We ran PBE+D3(BJ) on a two-dimensional structure of BiSbTe3 [C2/m, #12] (number of layers: 2) and found that its conduction band minimum below the vacuum level is 4.36 eV. We ran DFT (PBEsol) on the (110) facet of Mg2O4SnZn [I4mm, #107] (t_film = 4.3 Å) and found that its surface energy per unit area is 0.47 J/m². When the (11-20) facet of HgMgSeTe [R3m, #160] (t_film = 6.7 Å) is calculated with PBE+D3(BJ), the ionisation energy is 5.23 eV. When the (100) facet of Al4CuRu [I422, #97] (t_film = 11.9 Å) is calculated with DFT (PBEsol), the N(E) within ~0.2 eV of E_F is 0.516 states/eV per atom. When Ir6MoTi5 [Pm, #6] is calculated with DFT (PBEsol), the N(E) within ~0.4 eV of E_F is 0.727 states/eV per atom. When the (11-20) facet of N2TaW [P3m1, #156] (t_film = 6.1 Å) is calculated with DFT (PBEsol) (remark: doubtful: the gap is so narrow that the bands may be crossed or inverted), the calculated min. direct gap is 0.115 eV. When BiGaNiZn [P3m1, #156] is calculated with SevenNet-l3i5 (machine-learned potential) (remark: without LO-TO splitting), the ω_max(Γ) is 218 cm⁻¹. When the (001) facet of ZrTiO4 (zirconium titanate) [P2_1, #4] (t_film = 5.1 Å) is calculated with DFT (r2SCAN), the surface energy per unit area is 2.44 J/m². When NiP2O6 [P-31m] is calculated with DFT (r2SCAN) (remark: not the ground state), the maximum spin magnetic moment on a single atom is 1.732 Bohr magnetons. We ran DFT (PBEsol) on the (001) facet of N3NbTi2 [I4/mmm, #139] (t_film = 6.4 Å) and found that its N(E) within ~0.2 eV of E_F is 0.349 states/eV per atom. When P on the Te site (PTe) in beta-silver telluride [P2_1/c, #14] (1/8 substitution) is calculated with vdW-DF-cx, the calculated highest occupied to lowest unoccupied eigenvalue gap is 0.000 eV. When P substituting for Se (site 3 of 4) in HfZrTi2Se8 [P2/m] (1 in 16) is calculated with DFT (LDA) (remark: doubtful: it includes the strain energy of another functional's geometry), the substitutional energy is 1.65 eV. We ran hybrid DFT (HSE06) on a two-dimensional structure of PtS4Sn [C2/m, #12] (number of layers: 2) and found that its conduction band minimum below the vacuum level is 4.78 eV. When Cd4Hg4SSe4Te3 [R3m, #160] is calculated with hybrid DFT (HSE06) (remark: doubtful: it includes the strain energy of another functional's geometry), the mixing enthalpy with respect to R3m CdHgSSe and R3m CdHgTeSe is 7.125 meV per atom. We ran DFT (r2SCAN) on the (100) facet of AlNaSi [P4/nmm, #129] (t_film = 4.1 Å) (remark: doubtful: it includes the strain energy of another functional's geometry) and found that its surface energy per unit area is 0.72 J/m². We ran MS2 on neutral interstitial O (O(i)) in scheelite-type hafnium germanate (pure-element reservoirs, 24-atom supercell) (remark: doubtful: it includes the strain energy of another functional's geometry) and found that its formation energy is 1.95 eV. We ran DFT (LDA) on zircon-type yttrium phosphate and found that its heat of formation is -3.36 eV atom⁻¹. When BeF6Zn2 [C222, #21] is calculated with DFT (PBEsol), the calculated band-gap energy is 5.00 eV. When a neutral N vacancy (next to 1 Al and 3 Ga) in GaAl2N3 [P3m1] (24-atom cell, from the pure elements) is calculated with DFT (r2SCAN) (remark: doubtful: it includes the strain energy of another functional's geometry), the formation energy is 4.28 eV. When Al2Ga2GeO8 [C2/m, #12] is calculated with WC, the average electron effective mass is 0.33 mₑ. We ran PBE+D3 on the (100) facet of Mg2N4SiSn [I-4, #82] (t_film = 11.8 Å) and found that its conduction band minimum below the vacuum level is 4.82 eV. We ran DFT (PBE) on Sb on the Pb site (SbPb) (site 5 of 5) in Pb7Pt2Sn [Cm, #8] (doped with 7.14% antimony) and found that its N(E) within ~0.4 eV of E_F is 0.515 states/eV per atom. When AlB2N4Sc [P3m1, #156] is calculated with DFT (PBEsol), the direction-averaged hole mass m_h (harmonic mean) is 0.779 mₑ and the maximum zone-centre vibrational frequency of the computational cell is 1148 cm⁻¹. We ran DFT (PBE) on a two-dimensional structure of TaSe2 (tantalum diselenide) [P6_3/mmc, #194] (number of layers: 3) and found that its workfunction is 5.46 eV. Experimentally, TaSe2 (P63/mmc) has a work function of 5.5 eV (film, 4 layers, in-situ ultraviolet photoemission).